DFT-r2SCAN run on Ga2AlSbAs2 (Cm), (001) plane strained biaxially by +1% finished: a-axis lattice constant = 13.80 Å, unit-cell parameter b = 4.165 Å, unit cell dimension c = 5.788 Å, ρ_calc = 4.836 g/cm^3, mean nearest-neighbour (NN) spacing = 2.494 Å, shortest Al nearest-neighbour distance = 2.473 Å
DFT-PBEsol run on TiHfCN (R3m) finished: a-axis lattice constant = 3.125 Å, unit cell dimension c = 15.24 Å, ρ_calc = 9.757 g/cm^3, mean nearest-neighbour (NN) spacing = 2.186 Å
DFT-PBEsol run on eta2-AlCu, +1.6% [100] uniaxial strain finished: a-axis lattice constant = 12.16 Å, unit-cell parameter b = 4.062 Å, unit cell dimension c = 6.876 Å, ρ_calc = 5.435 g/cm^3, mean nearest-neighbour (NN) spacing = 2.455 Å, shortest Cu nearest-neighbour distance = 2.398 Å; vs observed: unstrained AlCu (η, C2/m): density 5.31 g/cm³
DFT-PBE run on Li2Zn2PAs (R3m) finished: a-axis lattice constant = 4.146 Å, unit cell dimension c = 20.30 Å, ρ_calc = 4.129 g/cm^3, mean nearest-neighbour (NN) spacing = 2.513 Å, shortest Zn nearest-neighbour distance = 2.484 Å, longest Zn–X distance (X = first-shell neighbor) = 2.935 Å
DFT-PBEsol run on Na2MgSn (P63/mmc) finished: a-axis lattice constant = 5.020 Å, unit cell dimension c = 9.959 Å, ρ_calc = 2.888 g/cm^3, mean nearest-neighbour (NN) spacing = 3.090 Å, shortest Sn nearest-neighbour distance = 2.898 Å, longest Sn–X distance (X = first-shell neighbor) = 2.898 Å; vs observed: a = 5.049, c = 10.095 Å (293 K, diffraction)
DFT-PBE run on Y166 (P6/mmm), -1.2% [0001] uniaxial strain finished: a-axis lattice constant = 5.463 Å, unit cell dimension c = 8.883 Å, ρ_calc = 8.180 g/cm^3, mean nearest-neighbour (NN) spacing = 2.755 Å, shortest Mn nearest-neighbour distance = 2.712 Å, longest Mn–X distance (X = first-shell neighbor) = 2.836 Å; vs observed: unstrained YMn6Sn6 (P6/mmm): a = 5.536, c = 9.015 Å (X-ray diffraction)
DFT-PBEsol run on Ag3Cu3Sn2 (Pm), (001) plane strained biaxially by -2% finished: a-axis lattice constant = 4.753 Å, unit-cell parameter b = 4.400 Å, unit cell dimension c = 6.084 Å, ρ_calc = 9.811 g/cm^3, mean nearest-neighbour (NN) spacing = 2.703 Å, shortest Cu nearest-neighbour distance = 2.674 Å
DFT-PBEsol run on KLaHf2O6 (I-42m), +3% [001] uniaxial strain finished: a-axis lattice constant = 5.639 Å, unit cell dimension c = 8.572 Å, ρ_calc = 7.687 g/cm^3, mean nearest-neighbour (NN) spacing = 2.192 Å, shortest K nearest-neighbour distance = 2.802 Å, longest K–X distance (X = first-shell neighbor) = 3.542 Å
DFT-PBE run on Sn3GeSi (R3m) finished: a-axis lattice constant = 4.412 Å, unit cell dimension c = 54.17 Å, ρ_calc = 4.984 g/cm^3, mean nearest-neighbour (NN) spacing = 2.633 Å
DFT-r2SCAN run on ordered W0.625Mo0.375 (P2), under 8 GPa pressure finished: a-axis lattice constant = 2.716 Å, unit-cell parameter b = 8.894 Å, unit cell dimension c = 5.205 Å, ρ_calc = 16.18 g/cm^3, mean nearest-neighbour (NN) spacing = 2.715 Å, shortest Mo nearest-neighbour distance = 2.714 Å
DFT-PBE run on rutile-type iron(II) fluoride finished: a-axis lattice constant = 4.727 Å, unit cell dimension c = 3.355 Å, ρ_calc = 4.158 g/cm^3, mean nearest-neighbour (NN) spacing = 1.995 Å, shortest F nearest-neighbour distance = 1.995 Å, longest F–X distance (X = first-shell neighbor) = 2.152 Å; vs observed: a = 4.68, c = 3.28 Å (rutile type), density 4.28 g/cm³ (rutile)
DFT-PBEsol run on TaNbP2 (Imm2), +1% biaxial strain in the (001) plane finished: a-axis lattice constant = 3.340 Å, unit-cell parameter b = 3.354 Å, unit cell dimension c = 11.19 Å, ρ_calc = 8.899 g/cm^3, mean nearest-neighbour (NN) spacing = 2.519 Å, shortest P nearest-neighbour distance = 2.518 Å
DFT-PBEsol run on manganese mononitride (P63mc), (0001) plane strained biaxially by +1% finished: a-axis lattice constant = 2.943 Å, unit cell dimension c = 5.115 Å, ρ_calc = 5.970 g/cm^3, mean nearest-neighbour (NN) spacing = 1.831 Å, shortest Mn nearest-neighbour distance = 1.831 Å, longest Mn–X distance (X = first-shell neighbor) = 1.848 Å
DFT-r2SCAN run on CoPt2RuSi4 (Pm), at 4.5 GPa finished: a-axis lattice constant = 5.403 Å, unit-cell parameter b = 3.283 Å, unit cell dimension c = 6.096 Å, ρ_calc = 10.18 g/cm^3, mean nearest-neighbour (NN) spacing = 2.336 Å, shortest Si nearest-neighbour distance = 2.278 Å
DFT-PBE run on Ru2IrCo (P3m1), (0001) plane strained biaxially by +2% finished: a-axis lattice constant = 2.759 Å, unit cell dimension c = 25.04 Å, ρ_calc = 13.69 g/cm^3, mean nearest-neighbour (NN) spacing = 2.600 Å, shortest Ru nearest-neighbour distance = 2.563 Å, longest Ru–X distance (X = first-shell neighbor) = 2.759 Å
DFT-PBEsol run on cubic perovskite potassium niobate, +2.4% [111] uniaxial strain finished: a-axis lattice constant = 4.001 Å, ρ_calc = 4.671 g/cm^3, mean nearest-neighbour (NN) spacing = 2.160 Å, shortest Nb nearest-neighbour distance = 2.000 Å, longest Nb–X distance (X = first-shell neighbor) = 2.000 Å, ⟨ε_⊥⟩ = -0.672 %; vs observed: unstrained KNbO3 (cubic perovskite, Pm-3m): density 4.634 g/cm³ (calculated from crystal structure); unstrained KNbO3 (perovskite, Pm-3m): a = 4.007 Å (single lattice constant given, cubic cell implied)
DFT-PBEsol run on ZrTiO4 (P-4m2) finished: a-axis lattice constant = 3.478 Å, unit cell dimension c = 5.138 Å, ρ_calc = 5.427 g/cm^3, mean nearest-neighbour (NN) spacing = 1.982 Å; vs observed: ZrTiO4 (orthorhombic, Pbcn): density 5.15 g/cm³ (theoretical density from unit cell)
DFT-r2SCAN run on GeSb2Se2Te2 (I-4m2) finished: a-axis lattice constant = 5.931 Å, unit cell dimension c = 11.33 Å, ρ_calc = 6.078 g/cm^3, mean nearest-neighbour (NN) spacing = 2.883 Å
rev-vdW-DF2 run on Ge4S2SeTe (Pm) finished: a-axis lattice constant = 4.468 Å, unit-cell parameter b = 3.865 Å, unit cell dimension c = 10.89 Å, ρ_calc = 4.955 g/cm^3, mean nearest-neighbour (NN) spacing = 2.532 Å, β (conventional cell) = 90.05 °
DFT-PBE run on BAlSb2 (P-4m2), -1.2% uniaxial strain along [110] finished: a-axis lattice constant = 4.016 Å, unit cell dimension c = 5.942 Å, ρ_calc = 4.876 g/cm^3, mean nearest-neighbour (NN) spacing = 2.439 Å, shortest B nearest-neighbour distance = 2.375 Å, longest B–X distance (X = first-shell neighbor) = 2.375 Å
DFT-PBEsol run on half-Heusler lithium zinc nitride finished: a-axis lattice constant = 4.859 Å, ρ_calc = 4.997 g/cm^3, mean nearest-neighbour (NN) spacing = 2.104 Å, shortest N nearest-neighbour distance = 2.104 Å, longest N–X distance (X = first-shell neighbor) = 2.104 Å; vs observed: a = 4.9 Å, density 4.61 g/cm³ (antifluorite type)
DFT-PBE run on CrZr2CN2 (P3m1), under 6 GPa pressure finished: a-axis lattice constant = 3.207 Å, unit cell dimension c = 7.396 Å, ρ_calc = 6.917 g/cm^3, mean nearest-neighbour (NN) spacing = 2.176 Å, mean bond length between the Cr site and its 6 nearest neighbours = 2.154 Å
DFT-PBE run on Mo2CoNiSi8 (P2/m), under 4 GPa pressure finished: a-axis lattice constant = 6.341 Å, unit-cell parameter b = 3.645 Å, unit cell dimension c = 7.625 Å, ρ_calc = 5.242 g/cm^3, mean nearest-neighbour (NN) spacing = 2.317 Å, shortest Mo nearest-neighbour distance = 2.522 Å
DFT-PBE run on NaLiCo2O4 (P2/m) finished: a-axis lattice constant = 5.018 Å, unit-cell parameter b = 2.893 Å, unit cell dimension c = 5.244 Å, ρ_calc = 4.876 g/cm^3, mean nearest-neighbour (NN) spacing = 2.008 Å, β (conventional cell) = 108.7 °